Computed values

crystal & symmetry & system & functional & remark & result & measured \\
\hline
NbCo7 & Fm-3m & - & PET-OMat-S (machine-learned potential) & - & volume per atom 11.6 Å³ per atom & - \\
Al₂PSb & No. 122 & - & GGA-PBEsol & - & hole effective mass mh* harmonically averaged over directions 0.298 m0 & - \\
Hg₅STe₄ & No. 44 & (010)-plane biaxial strain: +1% & r²SCAN & - & volume per atom 33.9 Å³ per atom & - \\
CrPd3Au & C2/c & spins ferromagnetic & GGA-PBEsol & - & net magnetization 0.68 μ_B/atom & - \\
RuO₄ & No. 15 & (001)-plane biaxial strain: +1% & BEEF-vdW & - & electron effective mass 2.94 m0 & - \\
LaPdP & No. 194 & - & r²SCAN & - & volume per atom 21.1 Å³ per atom & - \\
TaNiGa₂ & No. 123 & - & GGA-PBEsol & without LO-TO splitting & highest phonon wavenumber at q = 0 (without LO–TO splitting) 254 cm⁻¹ & - \\
Ge₂SSe & No. 31 & - & HSE06@PBE & - & calculated Eg (direct) 1.598 eV & Ge2SSe (alloy, Pnma): smallest direct gap 1.38 eV (polarised absorption and photoreflectance) \\